Computed values

A germanium-for-bismuth substitution in BiNa3O4 [P2/c, #13] (substituted fraction x = 1/4) was studied in GGA-PBEsol, where its computed largest Eg near the Fermi energy equals 1.857 eV and its computed highest occupied to lowest unoccupied eigenvalue gap equals 0.400 eV. When undoped BiNa3O4 (monoclinic, P2/c) is measured, the band gap is 2.61 eV (powder).
AlAs3GaIn [Imm2, #44] was studied in r2SCAN meta-GGA, where its computed largest Eg near the Fermi energy equals 0.959 eV and its computed highest occupied to lowest unoccupied eigenvalue gap equals 0.959 eV.
GeMgN2 (11-20) [R3m, #160] (thickness t = 4.8 Å) was studied in HSE06@PBE, where its computed smallest direct gap equals 1.860 eV. Measurements on GeMgN2 (Pna21) find a band gap of 4.28 eV (film, optical transmittance).
FePd (10-10) [P63/mmc, #194] (thickness t = 6.9 Å) was studied in GGA-PBEsol, where its magnetic moment per atom equals 1.65 μB/atom.
Within GGA-PBEsol, a gadolinium-for-yttrium substitution in Ce2O3Y [P-3m1, #164] (substituted fraction x = 1/4) is found to have a substitution energy of 0.05 eV.
O5Ta2 (1 0 0) [Pmmn, #59] (thickness t = 9.7 Å) was studied in GGA-PBE, where its electron affinity equals 3.85 eV. In experiments on O5Ta2 (phase not stated), the electron affinity is 3.3 eV.
Within DFT-LDA, neutral fluorine in an interstitial position in Ge2HfO8Zr [C2, #5] (simulation box of 24 atoms) is found to have a computed largest Eg near the Fermi energy of 3.366 eV and a computed highest occupied to lowest unoccupied eigenvalue gap of 0.294 eV.
Within rSCAN, Ge-IV (1 1 0) (hydrogen-terminated film, 7.4 Å thick) is found to have an electron affinity of 3.90 eV.
Within HSE06@PBE, a neutral missing tellurium atom (next to 3 Ge and 3 Sb) in a sheet of GeSb2Te4 (simulation box of 28 atoms) is found to have a computed largest Eg near the Fermi energy of 0.613 eV and a computed highest occupied to lowest unoccupied eigenvalue gap of 0.613 eV.
Within r2SCAN meta-GGA, Al4CuPt [R-3m, #166] is found to have a lattice constant a of 4.112 angstrom and a lattice constant c of 20.25 angstrom.
Within PW91, a (11-20) film of TiS (about 11 Å thick) is found to have a near-Fermi-level density of states (DOS, window half-width ≈ 0.2 eV) of 0.785 states/eV per atom.
Sn substituting for Hf in HfMoCN [P3m1] (1 in 9) was studied in PET-OMat-S (machine-learned potential), where its substitution energy equals 3.92 eV.